Calculated properties

| formula | space group | system | theory | remark | highest Γ-point phonon frequency [cm^-1] | measured |
|---|---|---|---|---|---|---|
| trigonal Co5AgNi4 | No. 156 | - | EAM (force field) | without LO-TO splitting | 311 | - |
| trigonal CdBe3S2Se2 | No. 156 | - | PET-OMAD-S (machine-learned potential) | without LO-TO splitting | 619 | - |
| monoclinic ScBP2 | No. 12 | - | PET-MAD-S 1.6 (machine-learned potential) | without LO-TO splitting | 773 | - |
| β-Sn | I41/amd | +1% biaxial strain in the (001) plane | PET-MAD-S 1.6 (machine-learned potential) | without LO-TO splitting | 109 | unstrained Sn (β-Sn, I41/amd): highest zone-centre phonon = 132.5 cm⁻¹ (Γ5 mode, neutron scattering) |
| cubic ordered HgSe0.75S0.25 | No. 215 | - | DFT-PBEsol | without LO-TO splitting | 237 | - |
| tetragonal Li4ReO4 | No. 87 | - | CHGNet 0.3.0 (machine-learned potential) | doubtful: it relaxed to a cell whose proportions differ from the given one's by over 8%; without LO-TO splitting | 788 | - |
| rhombohedral Li4Au2GePb | No. 160 | - | PET-OMAD-S (machine-learned potential) | without LO-TO splitting | 361 | - |
| H-phase Ti2AlC | - | at 9 GPa | PET-OMat-S (machine-learned potential) | without LO-TO splitting | 688 | - |
| rock-salt ScC | No. 225 | - | DFT-PBEsol | without LO-TO splitting | 433 | - |
| orthorhombic Co2PtPd2Ni3 | No. 25 | - | PET-OMat-S (machine-learned potential) | without LO-TO splitting | 241 | - |
| InTe | - | sheet, +2% biaxial strain in its plane | PET-OMAD-S (machine-learned potential) | without LO-TO splitting | 195 | - |
| monoclinic Pb3Ge5 | No. 8 | - | PET-MAD-S 1.6 (machine-learned potential) | without LO-TO splitting | 243 | - |
| D019 YAl3 | P63/mmc | -3.6% biaxial strain in the (0001) plane | DFT (LDA) | without LO-TO splitting | 321 | - |
| In3GaSbP3 | R3m | -1.5% biaxial strain in the (0001) plane | DFT (r2SCAN) | without LO-TO splitting | 317 | - |
| AlSb | Cmcm | -1.5% uniaxial strain along [010] | DFT-PBEsol | without LO-TO splitting | 245 | unstrained AlSb (F-43m): highest zone-centre phonon = 319 cm⁻¹ (infrared reststrahlen reflectivity) |
| tetragonal InBN2 | No. 115 | +1% uniaxial strain along [110] | DFT-PBE | without LO-TO splitting | 861 | - |
| δ-TiCu | No. 123 | +1.2% uniaxial strain along [100] | DFT-PBEsol | without LO-TO splitting | 246 | - |
| trigonal HfTe2 | No. 164 | -2% biaxial strain in the (0001) plane | rev-vdW-DF2 | without LO-TO splitting | 183 | - |
| monoclinic Zn2GaAl3O8 | No. 8 | - | MACE-MPA-0 (machine-learned potential) | without LO-TO splitting | 798 | - |
| rhombohedral LiInCl4 | No. 166 | - | PET-OMat-S+D3(BJ) (machine-learned potential) | without LO-TO splitting | 345 | - |
| CuPt-ordered GaP0.5As0.5 | No. 160 | +1.5% biaxial strain in the (11-20) plane | DFT-PBEsol | without LO-TO splitting | 339 | - |
| cubic NbFeSb | No. 216 | - | DFT (r2SCAN) | without LO-TO splitting | 264 | - |
| hexagonal BaAlSn | No. 187 | on the lattice of BaAlGe | DFT (r2SCAN) | without LO-TO splitting | 405 | - |
| calcite-type GaBO3 | - | - | DFT-PBEsol | without LO-TO splitting | 1232 | - |
| hexagonal CuAl | No. 187 | -1.5% uniaxial strain along [0001] | PET-OMAD-S (machine-learned potential) | without LO-TO splitting | 317 | - |
| hexagonal NiSb | - | +1% uniaxial strain along [0001] | DFT-PBEsol | without LO-TO splitting | 252 | - |
| trigonal BaSb2O6 | No. 162 | -3.6% biaxial strain in the (11-20) plane | DFT-PBEsol | without LO-TO splitting | 669 | - |
| trigonal Cd2Zn6S5Se3 | No. 156 | - | MACE-MPA-0 (machine-learned potential) | without LO-TO splitting | 308 | - |
| tetragonal PdCo2Ni | No. 123 | - | PET-OMat-S (machine-learned potential) | without LO-TO splitting | 236 | - |
| 2H-ScCuO2 | P63/mmc | -2.4% biaxial strain in the (10-10) plane | DFT-PBEsol | without LO-TO splitting | 792 | - |
| CdPb4Se5 | I-4m2 | - | GFN1-xTB (tight binding) | without LO-TO splitting | 184 | - |
| hexagonal TaZrN2 | No. 187 | - | PET-OMat-S (machine-learned potential) | without LO-TO splitting | 551 | - |